{"compound": "B2 ZrCo", "space_group": "Pm-3m", "method": "r2SCAN+D4", "ΔEf [eV/atom]": -0.31, "measured": "formation enthalpy = -71.6 kJ/mol (298 K, direct synthesis calorimetry)"}
{"compound": "europium gallium selenide (EuGa2Se4)", "space_group": "Fddd, No. 70", "system": "lattice parameters and atomic positions from r2SCAN+rVV10", "method": "B3LYP", "computed band gap Eg [eV]": 2.22}
{"compound": "NaCl-type KH", "method": "DFT (r2SCAN)", "ΔEf [eV/atom]": -0.29, "measured": "formation enthalpy = -57.7 kJ/mol (powder, tabulated standard enthalpy of formation)"}
{"compound": "barium gadolinium indium telluride (Ba2GdInTe5)", "space_group": "Cmc2_1, No. 36", "system": "lattice parameters and atomic positions from r2SCAN+rVV10", "method": "B3LYP", "computed band gap Eg [eV]": 1.73}